Simulation summary

When wolframite-type magnesium tungstate in P2/c (-0.5% (001) biaxial strain) is calculated with r2SCAN, the average volume per atom is 10.9 Å^3/atom. Experiment gives unstrained MgWO4 (P2/c) a volume of 10.98 Å³/atom (diffraction).